DFT results

When Cd3Pb3S2Se4 (P4mm) is calculated with HSEsol, the theoretical min. direct gap is 1.185 eV.
When Cd2Ge2N3I3 (R3) is calculated with DFT-PBEsol, the average volume per atom is 23.3 Å³ per atom.
We ran DFT (r2SCAN) on ErAl2Ge2 (P-3m1) and found that its density of states within about 0.2 eV of the Fermi energy is 0.965 states/eV per atom, its spin polarisation near the Fermi level is -82.47 % and its largest single-site spin moment (m_max) is 2.475 Bohr magnetons.
When GeSi8C (Imm2) (strained +3.38% in shear between [010] and [100]) is calculated with DFT-PBE, the average nearest-neighbor distance is 2.265 Å, the shortest center-to-vertex distance in the C coordination polyhedron is 2.102 Å and the longest C–neighbour distance in the first coordination sphere is 2.105 Å.
Experimentally, unstrained ZrTiO4 (alloy, Pbcn) has a band gap of 3.65 eV (diffuse reflectance at room temperature). We ran GW (G0W0@PBEsol) on ZrTiO4 (Cmmm) (-1% biaxial strain in the (001) plane) and found that its theoretical band gap is 3.53 eV.
When ordered In0.6Al0.4As0.4Sb0.6 (Imm2) is calculated with DFT-PBE, the unit-cell parameter a is 4.435 Å, the length of lattice vector b is 4.457 Å, the lattice parameter c is 31.43 Å, the volumetric mass density is 4.883 g/cm³, the average nearest-neighbor distance is 2.671 Å and the shortest center-to-vertex distance in the In coordination polyhedron is 2.695 Å.
When TiSnPb2O6 (P2_1/c) is calculated with DFT-PBEsol, the lowest zone-center optical phonon frequency (negative if imaginary) is -167.3 cm^-1.
Measurements on FeNi (P4/mmm) at ambient pressure find a volume of 11.49 Å³/atom (diffraction). We ran PET-OMat-S (machine-learned potential) on tetrataenite (FeNi) (under an applied pressure of 9 GPa) and found that its average volume per atom is 10.2 Å³ per atom.